{"compound": "LuO₃", "space_group": "Cmcm", "system": "biaxial ε∥ = -2%, (001) plane", "method": "AM05", "theoretical band gap [eV]": 0.00}
{"compound": "Mn₃ZnC", "space_group": "Pm-3m", "method": "GGA-PBEsol", "lowest optical phonon at the zone centre (negative if imaginary) [cm⁻¹]": 176.7}
{"compound": "AuCu₄In", "space_group": "F-43m", "method": "PET-OMat-S (machine-learned potential)", "longitudinal speed of sound in a polycrystal [km/s]": 3.689, "transverse speed of sound in a polycrystal [km/s]": 1.571, "elastic Debye temperature [K]": 216.8}
{"compound": "PdAl₂", "space_group": "Fm-3m", "method": "MACE-MPA-0 (machine-learned potential)", "volume [Å³/atom]": 17.3}
{"compound": "GaAl₃BSb₅", "space_group": "R3m", "method": "SevenNet-l3i5 (machine-learned potential)", "shear modulus (Hill average) [GPa]": 19.69, "Young's modulus (Hill average) [GPa]": 52.88, "elastic constant C11 [GPa]": 80.88, "elastic constant C12 [GPa]": 39.44, "elastic constant C13 [GPa]": 41.63, "elastic constant C33 [GPa]": 100.1}
{"compound": "Ge₃C", "space_group": "P3m1", "method": "TM", "theoretical band gap [eV]": 0.00}
{"compound": "VAsO₅", "space_group": "P4/nmm", "method": "rVV10", "volume [Å³/atom]": 12.7, "experiment": "VAsO5 (P21/c): volume 11.92 Å³/atom (298 K, diffraction)"}
{"compound": "RbSbO2", "space_group": "C2/c", "method": "SevenNet-0 (machine-learned potential)", "volume [Å³/atom]": 22.4}
{"compound": "YGaN₂", "space_group": "R3m", "method": "HSE", "mean electron effective mass [m_e]": 0.21}
{"compound": "Pb₃SnSe₄", "space_group": "C2/m", "method": "PET-MAD-S 1.6 (machine-learned potential)", "volume [Å³/atom]": 29.1}
{"compound": "HfTeF₂", "space_group": "R3m", "method": "HSE", "theoretical smallest direct gap [eV]": 2.284}
{"compound": "MoCl₆", "space_group": "R-3", "system": "at 8 GPa", "method": "rVV10", "lowest optical phonon at the zone centre (negative if imaginary) [cm⁻¹]": 113.7}
{"compound": "Cs₂Rb₃AgO₂Te", "space_group": "Pmm2", "method": "r²SCAN", "remark": "doubtful", "hole mass (harmonic mean over directions) [m_e]": 1.929}
{"compound": "half-Heusler ScAuSn", "space_group": "F-43m", "method": "PET-OMat-S (machine-learned potential)", "volume [Å³/atom]": 23.0, "experiment": "volume 22.04 Å³/atom (diffraction)"}
{"compound": "In₂Ga₂SSe₃", "space_group": "Pm", "system": "biaxial ε∥ = -2%, (001) plane", "method": "DD-r²SCANH", "theoretical band gap [eV]": 2.25}
{"compound": "CoPSe", "space_group": "Pmn2₁", "method": "PBEsol+SOC", "theoretical band gap [eV]": 0.00}
{"compound": "NaK2Cl3", "space_group": "I4/mmm", "method": "r²SCAN", "lowest optical phonon at the zone centre (negative if imaginary) [cm⁻¹]": 48.12, "mean electronic relative permittivity": 2.295, "long-wavelength refractive index (mean over directions)": 1.515, "birefringence (extraordinary less ordinary index)": -0.002}
{"compound": "Ca2SnO4", "space_group": "Pbam", "system": "-3% biaxial strain in the (001) plane", "method": "rigid-ion Morse (force field)", "remark": "without LO-TO splitting", "highest zone-center phonon frequency [cm-1]": 761}
{"compound": "NbBSe", "space_group": "R-3m", "method": "RPA@r²SCAN", "formation energy [eV/atom]": -0.90}
{"compound": "Zr₂WN₃", "space_group": "C2/m", "method": "HSE", "theoretical band gap [eV]": 0.00}
{"compound": "Ti₄Zr₄Bi₃Sb", "space_group": "Amm2", "method": "DFT-LDA", "remark": "doubtful: it includes the strain energy of another functional's geometry", "formation energy [eV/atom]": -0.31}
{"compound": "K2Mg3GeP4", "space_group": "C222", "method": "PET-MAD-S 1.6 (machine-learned potential)", "shear modulus (Hill average) [GPa]": 14.89, "Young's modulus (Hill average) [GPa]": 37.47, "highest zone-centre vibration of the computed cell [cm⁻¹]": 381.0, "Poisson's ratio (Hill average)": 0.258, "longitudinal speed of sound in a polycrystal [km/s]": 4.421, "transverse speed of sound in a polycrystal [km/s]": 2.524}
{"compound": "Cu3S2Se", "space_group": "R3m", "method": "r²SCAN", "formation energy [eV/atom]": -0.25}
{"compound": "AlB2-type HfB₂", "space_group": "P6/mmm", "system": "under uniaxial strain of +2% in the [1-100] direction", "method": "r²SCAN", "lattice constant a [Å]": 3.182, "lattice constant c [Å]": 3.463, "density [g/cm³]": 11.06, "mean distance to the nearest neighbour [Å]": 2.048, "shortest distance from Hf to its first shell of neighbours [Å]": 2.512, "longest distance from Hf to its first shell of neighbours [Å]": 2.530, "experiment": "unstrained HfB2 (AlB2 type, P6/mmm): a = 3.142, c = 3.477 Å; unstrained HfB2 (P6/mmm): density 11.2 g/cm³ (ceramic, bulk density)"}
{"compound": "MoTa₂V₃C₃", "space_group": "P3m1", "method": "PET-OMat-S (machine-learned potential)", "shear modulus (Hill average) [GPa]": 102.3, "Young's modulus (Hill average) [GPa]": 267.0, "elastic constant C11 [GPa]": 424.2, "elastic constant C12 [GPa]": 127.4, "elastic constant C13 [GPa]": 139.1, "elastic constant C33 [GPa]": 396.9}
{"compound": "CoMgSb", "space_group": "F-43m", "method": "PBEsol+DMFT", "largest lasting moment of a d shell in the paramagnet [μB]": 0.326, "largest instantaneous moment of a d shell [μB]": 1.350, "mass enhancement of the quasiparticles": 1.540}
{"compound": "FeCN2", "space_group": "P-6m2", "method": "DFT-LDA", "remark": "doubtful: it includes the strain energy of another functional's geometry", "formation energy [eV/atom]": -0.05}
{"compound": "AuPt", "space_group": "Pmmn", "method": "r²SCAN", "density of states within about 0.2 eV of the Fermi level [states/eV per atom]": 0.888, "mean Fermi velocity [10⁵ m/s]": 3.812, "Drude plasma energy (mean over directions) [eV]": 6.093, "resistivity times mean free path, ρλ (mean over directions) [10⁻¹⁶ Ω m²]": 7.749}
{"compound": "TiAs", "space_group": "P6₃/mmc", "system": "at 5 GPa", "method": "r²SCAN", "volume [Å³/atom]": 16.7}
{"compound": "Mn₃Si", "space_group": "Pm-3n", "method": "PBEsol+DMFT", "largest lasting moment of a d shell in the paramagnet [μB]": 0.735, "largest instantaneous moment of a d shell [μB]": 2.072, "mass enhancement of the quasiparticles": 1.848}
{"compound": "In₄NP₂As", "space_group": "R3m", "system": "at 2 GPa", "method": "PET-MAD-S 1.6 (machine-learned potential)", "volume [Å³/atom]": 23.0}
{"compound": "Cs2KLa3Se6", "space_group": "C2/m", "method": "GGA-PBEsol", "bulk modulus [GPa]": 34}